orthorhombic HfO8Ti3 [C222] | r2SCAN | calculated smallest direct gap: 2.631 eV
NbS6WZr, 2D sheet | r2SCAN | density of states within about 0.2 eV of the Fermi level: 0.433 states/eV per atom
monoclinic AgAs2GaZn [P2/m] | LDA | density of states within about 0.2 eV of the Fermi level: 0.295 states/eV per atom
rhombohedral Sb, under uniaxial strain of +0.5% in the [11-20] direction | PBEsol | energy relative to the unstrained cell: 0.087 meV/atom | uniaxial stress, positive in tension: 0.294 GPa
tetragonal CoHfPtSi2 [I-4m2] | PBEsol | calculated band gap: 0.0 eV
hexagonal MoS4W [P-6m2], biaxially strained by +1% in the (0001) plane | PBE+D3(BJ) | calculated smallest direct gap: 1.433 eV; vs measured: unstrained Mo0.5W0.5S2 (alloy, P63/mmc): smallest direct gap 1.86 eV (300 K, A exciton transition energy, exciton binding not added)
Bi2FeAlO6 [C2/m], at 4 GPa | AM05 (remark: doubtful) | magnetic moment: 0.2 μB per atom
tetragonal GeHfO8TiZr [I-4], biaxially strained by +1.6% in the (001) plane | r2SCAN | volume: 11 Å³ per atom
beta-NaFeO2-type MgN2Si, biaxially strained by -3% in the (100) plane | PBEsol | calculated band gap: 4.3 eV; vs measured: unstrained MgN2Si (wurtzite-type superstructure, orthorhombic, Pna21): band gap 5.6 eV (powder, X-ray absorption and emission spectroscopy)
Cs2MgCoF6 [P4/mmm] | PBE+U | lattice constant a: 4.223 Å | lattice constant c: 8.686 Å
orthorhombic Mo2ReS8Ta [Pmm2] | PET-MAD-S 1.6+D3(BJ) (machine-learned potential) | formation energy: -1.0 eV per atom
K2NaBiF6 [P4/mmm], at 1.5 GPa | PBEsol | change in volume: -4.089 %
CoRuGeSi [P4mm] | PBE | density of states within about 0.2 eV of the Fermi level: 0.724 states/eV per atom | mean Fermi velocity: 2.343 10⁵ m/s
orthorhombic NbO8TaW2 [Cmmm] | PBE | density of states within about 0.4 eV of the Fermi level: 0.368 states/eV per atom
rhombohedral CrCsS2 [R-3m] | MACE-MPA-0 (machine-learned potential) | formation energy: -0.8 eV per atom
β-Ge3N4 | SevenNet-l3i5 (machine-learned potential) | volume: 13 Å³ per atom